Computed values

When ZnCr2O4 (Fd-3m) is measured, a = 8.327 Å (spinel, X-ray diffraction).
Task: estimate the DFT-PBE result for spinel ZnCr2O4.
Answer: cell length a 8.381 Å

Task: estimate the DFT-r2SCAN result for Li2EuGeS4 in I-42m, no. 121.
Answer: cohesion energy 4.04 eV/atom

In experiments on Ag3VO4 (C2/c), a = 10.188, b = 4.975, c = 10.201 Å (single crystal, 153 K, single-crystal X-ray diffraction, on the paper's own axes).
Task: estimate the BEEF-vdW result for monoclinic Ag3VO4.
Answer: cell length a 10.719 Å, lattice constant b 5.150 Å, lattice parameter c 10.343 Å and β 116.55 °

Experimentally, CsYTe3O8 (R-3) has a = 7.377, c = 28.933 Å (298 K, diffraction).
Q: What does r²SCANh give for CsYTe3O8 in R-3, no. 148?
A: The cell length a is 7.314 Å and the lattice parameter c is 29.103 Å.